{"formula": "ZrTiO4 (zirconium titanate)", "sg": "No. 113", "xc": "GGA-PBEsol", "volume [Å³ per atom]": 12}
{"formula": "AlIn5As6", "sg": "No. 146", "xc": "GGA-PBEsol", "volume [Å³ per atom]": 27}
{"formula": "Mo2V3NbSi4", "sg": "No. 38", "xc": "GGA-PBEsol", "volume [Å³ per atom]": 14}
{"formula": "AsSeCl", "sg": "No. 156", "xc": "DFT-LDA", "volume [Å³ per atom]": 23}
{"formula": "Nb3Ti3C2", "sg": "No. 25", "xc": "GGA-PBEsol", "volume [Å³ per atom]": 14}
{"formula": "InAu", "sg": "Pm-3m", "xc": "WC", "volume [Å³ per atom]": 20}
{"formula": "HfTi2ZrO8", "sg": "I-4", "xc": "GGA-PBEsol", "volume [Å³ per atom]": 11}
{"formula": "Bi2NiCoZr2", "sg": "No. 115", "xc": "r2SCAN+rVV10", "volume [Å³ per atom]": 20}
{"formula": "Ca2NH (dicalcium nitride hydride)", "sg": "No. 227", "experimental value": "volume = 16.28 Å³/atom (293 K, diffraction)", "xc": "GGA-PBEsol", "volume [Å³ per atom]": 16}
{"formula": "NiFe4", "sg": "No. 166", "xc": "EAM (force field)", "volume [Å³ per atom]": 11}
{"formula": "Al4RhRu", "sg": "No. 65", "xc": "GGA-PBEsol", "remark": "doubtful: it relaxed to a cell whose proportions differ from the given one's by over 8%", "volume [Å³ per atom]": 14}
{"formula": "CuSbSF2", "sg": "No. 63", "xc": "mBEEF", "volume [Å³ per atom]": 18}